First-principles data

formula	symmetry	case	theory	remark	calculated minimum vertical band gap [eV]	measured
CaAl₂Si₂	-	(112̄0)-cut slab, t ≈ 8 Å, outermost Ca atoms replaced with Sr	PBE	-	0.622	-
ordered In₀.₅Ga₀.₅S₀.₅Se₀.₅	R3m	ultrathin sheet, thickness of 2 layers	r2SCAN+D4	-	1.718	-
theta-aluminum oxide (100) surface	-	5.8 Å thick	HSE06@PBE	-	6.076	bulk Al2O3 (hR10, R-3c): band gap 8.7 eV (ceramic, >99% purity)
ordered MoS₁.₅Se₀.₅	Cm	-	PBE	-	1.449	-
ordered Ga₀.₅Al₀.₅N (112̄0) surface	P3m1	6.3 Å thick	PBE+D3	-	2.260	-
GeSi₅ (100) surface	I4̄m2	5.8-Å-thick slab passivated with hydrogen	LDA	-	1.408	-
yttrium tantalate (010) surface	P2₁/c	4.9 Å thick	HSE06@PBE	-	6.082	bulk YTaO4 (C2/c): band gap 5.0 eV (transmittance)
WTeSe	C2/m	sheet, 2 layers	HSE06@PBE	-	1.529	-
wolframite-type MgWO4	P2/c	-	r²SCAN	-	3.879	band gap 4.06 eV (wolframite, monoclinic)
PbSnS2	Amm2	(010) surface, 10.2 Å film	HSE06@PBE	doubtful	1.643	-
ordered Ge₀.₇₅Si₀.₂₅ (112̄0) surface	R3m	7.9-Å-thick slab passivated with hydrogen	HSE06@PBE	-	1.785	-
ordered Mg₀.₅Cd₀.₅Se (112̄0) surface	P3m1	4.3 Å thick	LDA	-	2.542	-
cesium dichloroiodide	R3̄m	-	HSE06@PBE	-	3.603	-
ordered Mg₀.₂₅Cd₀.₂₅Zn₀.₅O (112̄0) surface	P3m1	4.9 Å thick	LDA	-	1.592	-
calcium orthostannate (010) surface	Pbam	4.8 Å thick	PBEsol	-	2.721	bulk Ca2SnO4 (Pbam): band gap 5.05 eV
ordered BiBr₁.₅I₁.₅	Cm	ultrathin sheet, thickness of 2 layers	PBE0@PBE	-	3.958	-
ordered Hf₀.₅Ti₀.₅O₂ (001) surface	P2/c	7.6 Å thick	HSEsol	-	3.805	-
AlBAs₂ (112̄0) surface	R3m	16.4 Å thick	HSE06	-	1.350	-
ordered Cs₀.₅K₀.₅F	P4/mmm	-	r2SCAN+D3(BJ)	-	5.884	-
ordered HgSe₀.₅Te₀.₅ (112̄0) surface	R3m	9.1 Å thick	HSE03	-	1.125	-
chalcopyrite copper gallium diselenide	-	-	WC	-	0.152	band gap 1.71 eV (chalcopyrite)
SnGe2Se3	P3m1	(11-20) surface, 6.0 Å film	HSE06	-	1.073	-
1T-SnSSe	-	ultrathin sheet, thickness of 5 layers	PBE+D3(BJ)	-	0.659	-
1T-tin diselenide	-	ultrathin sheet, thickness of 3 layers	PBE	-	0.981	bulk SnSe2 (CdI2 type, P-3m1): smallest direct gap 1.97 eV (single crystal, 77 K, allowed direct transitions, optical absorption edge)
C	Fd-3m	-	HSE03	-	6.779	smallest direct gap 7.3 eV (ultraviolet reflectance with Kramers-Kronig analysis)
Sb₂STe₂	R3m	-	HSE03	-	0.564	-
arsenic(III) oxide	P2₁/c	ultrathin sheet, 1 layer thick	HSE06@PBE	-	5.188	bulk As2O3 (monoclinic, P21/c): band gap 4.0 eV
In3As2Sb	I-4m2	(100) surface, 8.9 Å film	PW91	-	0.784	-
ordered Na₀.₇₅Li₀.₂₅S	P6̄m2	-	HSE06	-	2.308	-
ordered Ga₀.₂₅Al₀.₇₅P₀.₂₅As₀.₇₅ (010) surface	Cm	10.0 Å thick	HSE06@PBE	-	1.879	-
InGaO₃	R3̄	-	PBEsol	-	1.533	InGaO3 (β-Ga2O3 type, C2/m): band gap 3.3 eV (approximate)
ordered W₀.₅Mo₀.₅O₃	Amm2	-	LDA	doubtful: the gap is so narrow that the bands may be crossed or inverted	0.869	-